compound  symmetry  method  bulk modulus [GPa]  lab value
Ni5Cu2Sb  I4/mmm  r2SCAN+rVV10  200  -
ZnCN2 (zinc cyanamide)  R-3m  DFT (r2SCAN)  124  -
InAu3Rb2  Pmma  DFT (r2SCAN)  36  -
Y4Al4O11  P1  DFT (r2SCAN)  186  -
TiYSi  P4/nmm  DFT (r2SCAN)  93  -
inverse spinel Zn2SnO4  Imma  r2SCAN+rVV10  168  Zn2SnO4 (inverse cubic spinel, Fd-3m): bulk modulus 150 GPa (300 K, high-pressure synchrotron powder XRD)
Co3Al4  R-3m  DFT (r2SCAN)  134  -
Zr2MnMgO6  R3  DFT (r2SCAN)  170  -
GaPSe2S2  C2  r2SCAN+rVV10  28  -
In3Cu3O8  P21/c  r2SCAN+rVV10  148  -
Sc5SiSe4  I4/m  DFT (r2SCAN)  83  -
SnZn8Au6  R-3  DFT (r2SCAN)  104  -
InScS3  R3c  r2SCAN+rVV10  88  -
Cu2ZrIn  Fm-3m  DFT (r2SCAN)  130  -
PdCaSr2  Pnma  DFT (r2SCAN)  23  -
Fe11CrSi4  R-3m  DFT (r2SCAN)  187  -
Fe6YbGe6  P6/mmm  DFT (r2SCAN)  127  -
In4Ni2Mn  P4/mmm  DFT (r2SCAN)  98  -
GaCu3S4  I-42m  DFT (r2SCAN)  88  -
ZnK2Ge2O6  C2221  DFT (r2SCAN)  49  -
GaBiTeO6  P312  DFT (PBEsol)  144  -
GaAgHo  C2/m  DFT (r2SCAN)  86  -
Bi5Sc6Te  C2/m  r2SCAN+rVV10  67  -
BeZnS2  R3m  DFT (r2SCAN)  86  -